{"compound": "LiCaTiTaO6", "space_group": "P21, monoclinic", "method": "HSE06", "theoretical smallest valence-to-conduction band separation at the same k-point [eV]": 4.88, "theoretical SOC-corrected band gap [eV]": 4.84}
{"compound": "Ge3SiO8", "space_group": "Pmmm", "method": "HSE06", "theoretical smallest valence-to-conduction band separation at the same k-point [eV]": 4.42, "theoretical SOC-corrected band gap [eV]": 4.42}
{"compound": "KFeS2", "space_group": "P21/c", "method": "HSE06", "theoretical smallest valence-to-conduction band separation at the same k-point [eV]": 2.51}
{"compound": "MgBe2S3", "space_group": "P-4m2, tetragonal", "method": "HSE06", "theoretical smallest valence-to-conduction band separation at the same k-point [eV]": 4.06, "mass density [g/cm^3]": 2.28, "decomposition energy ΔEd (compound minus competing phases) [meV per atom]": 74}
{"compound": "PbSnGeTe3", "space_group": "P3m1", "method": "HSE06", "theoretical smallest valence-to-conduction band separation at the same k-point [eV]": 0.82}
{"compound": "Cs2BiVO4(O2)", "space_group": "P212121", "method": "HSE06", "theoretical smallest valence-to-conduction band separation at the same k-point [eV]": 4.20}
{"compound": "Cd4SeS3", "space_group": "I-42m, tetragonal", "method": "HSE06", "theoretical smallest valence-to-conduction band separation at the same k-point [eV]": 1.93, "theoretical SOC-corrected band gap [eV]": 1.87}
{"compound": "InGa3O6", "space_group": "R-3, rhombohedral", "method": "HSE06", "theoretical smallest valence-to-conduction band separation at the same k-point [eV]": 3.99, "experimental value": "In0.5Ga1.5O3 (alloy, monoclinic beta-Ga2O3 type (dominant), C2/m): band gap = 4.55 eV (film)"}
{"compound": "Ag3TaS4", "space_group": "I-42m, tetragonal", "method": "HSE06", "theoretical smallest valence-to-conduction band separation at the same k-point [eV]": 2.36}
{"compound": "Ca3Mg6SnGeSi3", "space_group": "P63, hexagonal", "method": "HSE06", "theoretical smallest valence-to-conduction band separation at the same k-point [eV]": 0.51}
{"compound": "Th2Pa2O9", "space_group": "P-3m1, trigonal", "method": "HSE06", "theoretical smallest valence-to-conduction band separation at the same k-point [eV]": 4.73}
{"compound": "Mg2WO5", "space_group": "Cmcm, orthorhombic", "method": "HSEsol", "theoretical smallest valence-to-conduction band separation at the same k-point [eV]": 4.38, "mass density [g/cm^3]": 5.52, "decomposition energy ΔEd (compound minus competing phases) [meV per atom]": 68, "experimental value": "Mg2WO5 (monoclinic): density = 5.6 g/cm³"}